Computed values

vdW-DF-cx run on HHgOF [Pnma, #62] finished: harmonic average of the effective mass of holes over crystal directions = 1.445 m₀
SOGGA run on KLiO [F-43m, #216] finished: volume per atom = 16.0 A^3/atom
DFT (LDA) run on Mg6HfO8 [Fm-3m, #225] (remark: doubtful: it includes the strain energy of another functional's geometry) finished: formation energy from the elements = -3.09 eV atom⁻¹
MS2 run on A15 Nb3Ge [Pm-3n] finished: N(E) within ~0.2 eV of EF = 1.398 states/eV per atom
GAM run on ordered Ca2NCl0.5I0.5 [R-3m, #166] finished: elastic stiffness coefficient c13 = 19.75 GPa, elastic stiffness coefficient c33 = 93.79 GPa, elastic stiffness coefficient c44 = 23.42 GPa, Poisson's ratio from the Hill-averaged bulk and shear moduli = 0.242, polycrystalline longitudinal sound velocity = 5.280 km/s, transverse wave speed cT in a polycrystalline solid = 3.079 km/s
DD-r2SCANH run on strontium monoaluminate [C2, #5], +0.75% (010) biaxial strain finished: calculated minimum vertical band gap = 8.066 eV; vs observed: unstrained SrAl2O4 (P21): optical gap = 6.5 eV (onset of fundamental absorption in VUV spectra)
PET-OMAD-S (machine-learned potential) run on Au2ZnGeTe4 [I-4, #82] finished: volume per atom = 29.5 A^3/atom
DFT-PBEsol run on SbPO5 [P4/nmm, #129] finished: static dielectric constant κ = 10.0
DFT-r2SCAN run on CsAg2Cl3 [Immm, #71] finished: lowest optical-branch frequency at the BZ center (negative for an imaginary mode) = 32.40 cm-1
DFT-r2SCAN run on WMoRu5Ag [Amm2] finished: N(E) within ~0.2 eV of EF = 0.737 states/eV per atom
AM05 run on Nb5Cr [Cmmm] finished: N(E) within ~0.2 eV of EF = 1.270 states/eV per atom
DFT-HSE06 run on Ba3SnS4 [Pmm2, #25], pressure: 6 GPa finished: volume per atom = 26.8 A^3/atom
PBEsol+DMFT run on Ti4N3O [Cmmm], on the lattice of Zr4N3O finished: largest lasting magnetic moment of any d shell in the paramagnetic regime = 0.142 μ_B, max. instantaneous d moment = 1.456 μ_B, quasiparticle mass renormalization = 1.311
DFT-r2SCAN run on HfIr3 [Pm-3m], +2.25% shear strain between [001] and [110] finished: average nearest-neighbour interatomic distance = 2.765 Å, shortest Hf–neighbor distance in the first coordination shell = 2.765 Å, longest Hf–neighbour distance in the first coordination sphere = 2.810 Å
DFT-r2SCAN run on Sn3Se2I2 [C2/m, #12] (remark: doubtful: it includes the strain energy of another functional's geometry) finished: formation energy from the elements = -0.52 eV atom⁻¹
DFT-PBEsol run on FeSi [Pm-3m] finished: volume per atom = 10.2 A^3/atom
SevenNet-l3i5 (machine-learned potential) run on strontium hafnium oxide [R-3, #148] finished: volume per atom = 15.1 A^3/atom
HSE12s run on ScZr4Sn [Cmmm, #65] finished: volume per atom = 23.1 A^3/atom
HISS+SOC run on Sc3Se2S2 [C2/m], +1% biaxial strain in the (001) plane finished: N(E) within ~0.2 eV of EF = 0.221 states/eV per atom, E_strain = 2.097 meV/atom, avg. in-plane stress (+ = tension) = 1.552 GPa
DFT-r2SCAN run on zinc aluminum selenide [I-42m, #121] (remark: without LO-TO splitting) finished: highest-frequency Γ mode without LO–TO splitting = 408 cm-1
PET-OMAD-S (machine-learned potential) run on AlGaPN [I-4m2, #119] (remark: doubtful: the cell and its end members may not have kept one structure) finished: mixing energy relative to Ga2PN and Al2PN in the P4/mmm structure = 6.647 meV/atom
HSE06+D3 run on LaFBr2 [P63/mmc, #194], under uniaxial strain of +0.75% in the [11-20] direction (remark: doubtful: the cell may not be fully relaxed) finished: calculated electronic band gap = 5.10 eV
LC-ωPBE+SOC run on HfTiN2S [I4mm, #107], +1% equibiaxial strain in (001), other strain components zero finished: calculated electronic band gap = 6.47 eV
PBEsol+D3(BJ) run on ordered In0.25Ga0.75P0.25Sb0.75 [P3m1, #156] finished: calculated electronic band gap = 0.00 eV
PET-OMat-S (machine-learned potential) run on ScKTe2 [P-3m1] finished: formation energy from the elements = -1.25 eV atom⁻¹
DFT-PBEsol run on InGaB2P3Sb [Cm, #8] finished: volume per atom = 17.9 A^3/atom
DFT-PBEsol run on CsAuO [Cmcm, #63] finished: formation energy from the elements = -0.82 eV atom⁻¹
DFT-HSE06 run on Bi2OS2 [Ibam, #72], [100], [001] shear strain component = +3% finished: calculated minimum vertical band gap = 2.308 eV; vs observed: unstrained Bi2OS2 (tetragonal layered, CeOBiS2 type, P4/nmm): band gap = 0.99 eV (powder, diffuse reflectance)
optB88-vdW run on dicadmium stannate [C2/m, #12] finished: calculated minimum vertical band gap = 0.754 eV
rSCAN run on SnGe3C2 [P3m1], at 2.5 GPa finished: N(E) within ~0.2 eV of EF = 0.122 states/eV per atom
HSEsol run on Al2BAs3 [P3m1, #156], under uniaxial strain of +1% in the [0001] direction finished: calculated electronic band gap = 1.18 eV
MACE-MPA-0 (machine-learned potential) run on ordered Mg0.5Hg0.5Se [C2/m, #12] finished: formation energy from the elements = -0.67 eV atom⁻¹